Simulation summary

Within an optimally tuned hybrid with spin-orbit coupling, RbCaAs (P4/nmm, #129) is found to have a calculated band gap of 2.66 eV.

Within DFT-HSE06, RbLi₄F₅ (F4̄3m, #216) is found to have a calculated least direct gap of 7.55 eV and a density of 2.63 g/cm³.

Within r²SCAN+rVV10, Cu₂CoCl₆ (Pnnm, #58) is found to have a net moment of 0.56 μB per atom.

SrMnNiP2 (P4/nmm) was studied in DFT-r2SCAN, where its energy of formation equals -0.93 eV per atom.

As measured, Ca2ZnN2 (I4/mmm) has an optical gap of 1.6 eV (roughly, an indirect gap, at 300 K, by diffuse reflectance, on a polycrystal). Ca₂ZnN₂ (I4/mmm, #139) was studied in DFT-HSE06, where its calculated band gap equals 1.67 eV.

Within DFT-r2SCAN, TlSr₂RuO₆ (C2/m, #12) is found to have a calculated least direct gap of 0.89 eV.

Within DFT-PBEsol, Cs₂BF₃(BF₄)₂ (C2, #5) is found to have a net moment of 0.00 μB per atom.

Within DFT-HSE06, Y2ZrO5 (C2/c) is found to have a calculated band gap of 4.87 eV.

MnFeCo₃ (C2/m, #12) was studied in DFT-r2SCAN, where its energy of formation equals -0.18 eV per atom.

Sr₂Sc₆O₃ (I4/mmm, #139) was studied in DFT-r2SCAN, where its net moment equals 0.00 μB per atom.

EuGa₂H₈ (C2/m, #12) was studied in DFT-r2SCAN, where its volume equals 12.4 Å³ per atom.

Within r²SCAN+U, FeThI₅Br (Cc, #9) (remark: the magnetic order is undecided) is found to have a largest atomic moment of 3.65 μB, a magnetisation of 0.14 T and a lead of parallel spins over the best other order of 0.0 meV per magnetic atom.